Computed values

- scheelite-type erbium orthovanadate: DFT (r2SCAN) V/N 11.6 Å^3/atom; vs experiment: ErVO4 (I41/amd): volume = 13.17 Å³/atom (diffraction)
- ordered ScAl0.5Ga0.5 [Fm-3m, No. 225]: DFT-LDA V/N 17.8 Å^3/atom
- PbSnS3 [C2/m]: vdW-DF-cx V/N 24.1 Å^3/atom
- AuPd4 [I4/mmm]: HSEsol V/N 15.0 Å^3/atom
- TaSiP [P4/nmm, No. 129]: rev-vdW-DF2 V/N 15.2 Å^3/atom
- SrPtGe2 [R-3m, No. 166]: DFT (PBEsol) V/N 21.3 Å^3/atom
- ordered NaCl0.75Br0.25 [Pm-3m, No. 221]: r²SCAN+D3(BJ) V/N 22.5 Å^3/atom
- Ca2SeF2 [P-3m1]: SevenNet-0 (machine-learned potential) V/N 19.0 Å^3/atom
- LiNbO3-type lithium tantalate, +0.8% isotropic strain within the (10-10) plane: DFT (r2SCAN) V/N 10.6 Å^3/atom; vs experiment: unstrained LiTaO3 (R3c): volume = 10.57 Å³/atom (293 K, diffraction)
- LaCuSn [F-43m, No. 216]: DFT (PBEsol) V/N 24.5 Å^3/atom
- La3As2Te [Immm, No. 71]: vdW-DF3-opt1 V/N 30.2 Å^3/atom
- CsCd2GaSe4 [I-42m, No. 121]: SevenNet-0 (machine-learned potential) V/N 31.2 Å^3/atom
- KMgZnBO3Br2 [R3, No. 146]: DFT (PBEsol) V/N 22.6 Å^3/atom
- TiAu2 [I4/mmm]: hybrid DFT (HSE06) V/N 16.9 Å^3/atom; vs experiment: volume = 16.74 Å³/atom (diffraction)
- lead hafnate [R3m, No. 160]: r²SCAN-L V/N 14.3 Å^3/atom; vs experiment: PbHfO3 (Pbam): volume = 13.97 Å³/atom (diffraction)
- Heusler MgNi2Sb: OFR2 V/N 14.1 Å^3/atom; vs experiment: volume = 13.84 Å³/atom (diffraction)
- MgSc2Pt2 [Immm, No. 71]: DFT (PBEsol) V/N 18.5 Å^3/atom
- ZrNb [P4/nmm]: HSE03 V/N 20.5 Å^3/atom
- Cd2HgZn3Te6 [P3m1, No. 156]: DFT (r2SCAN) V/N 31.9 Å^3/atom
- ordered ZnTe0.25Se0.75 [Pm-3m, No. 221]: DFT (r2SCAN) V/N 20.0 Å^3/atom
- MgHfN2 [R-3m]: DFT (PBEsol) V/N 11.1 Å^3/atom
- Ti2RuRh [Fm-3m, No. 225]: PET-OMat-S (machine-learned potential) V/N 14.8 Å^3/atom
- HfTa [Fd-3m, No. 227]: SCAN+rVV10 V/N 19.0 Å^3/atom
- zincblende Sn0.5Ge0.5, -0.75% isotropic strain within the (110) plane: PET-MAD-S 1.6 (machine-learned potential) V/N 28.8 Å^3/atom